Q: What does r2SCAN give for RuHf$_2$Ta$_2$ (space group I4/mmm)?
A: The atomic volume is 19 Å^3/atom.

Q: What does HSE06 give for Pd$_2$Nb (space group Immm) ((100)-plane biaxial strain: -3%)?
A: The atomic volume is 15 Å^3/atom.

Q: What does PBEsol give for GaLaOS$_2$ (space group Pbcm)?
A: The atomic volume is 18 Å^3/atom.

Q: What does PET-OMat-S (machine-learned potential) give for SnGe5Si2 (space group P3m1)?
A: The atomic volume is 24 Å^3/atom.

Q: What does r2SCAN give for Al$_5$PAsSb$_3$ (space group Imm2) (under an applied pressure of 2 GPa)?
A: The atomic volume is 25 Å^3/atom.

Task: estimate the mBEEF result for NiTa (space group P4/nmm) ((001)-plane biaxial strain: +0.75%).
Answer: atomic volume 14 Å^3/atom

Q: What does LDA give for L12 Co$_3$Ti (space group Pm$\bar{3}$m) ((111)-plane biaxial strain: -2.4%)?
A: The atomic volume is 10 Å^3/atom.
Experimentally, unstrained Co3Ti (Pm-3m) has a volume of 11.38 Å³/atom (diffraction).

Q: What does LAK give for zinc-blende GaN (space group F-43m)?
A: The atomic volume is 12 Å^3/atom.
In the lab, GaN (P63mc) shows a volume of 11.52 Å³/atom (diffraction).

Q: What does r²SCAN+D3(BJ) give for Re$_2$WS$_5$Te (space group Cm)?
A: The atomic volume is 19 Å^3/atom.

Q: What does PBEsol give for IrNaCs$_2$Cl$_6$ (space group Fm$\bar{3}$m)?
A: The atomic volume is 27 Å^3/atom.

Task: estimate the MS0 result for Ba2AuSb (space group Fm-3m).
Answer: atomic volume 35 Å^3/atom

Q: What does PBEsol give for La3In2 (space group Immm)?
A: The atomic volume is 31 Å^3/atom.

Task: estimate the HSE06 result for Zn3S2Se (space group Cmc21).
Answer: atomic volume 21 Å^3/atom

Task: estimate the PBE0 result for CsCl-type SrTe.
Answer: atomic volume 34 Å^3/atom

Task: estimate the PET-OMAD-S (machine-learned potential) result for SiGe (space group Fmmm).
Answer: atomic volume 22 Å^3/atom

Q: What does PET-MAD-S 1.6 (machine-learned potential) give for half-Heusler SnPtMg?
A: The atomic volume is 21 Å^3/atom.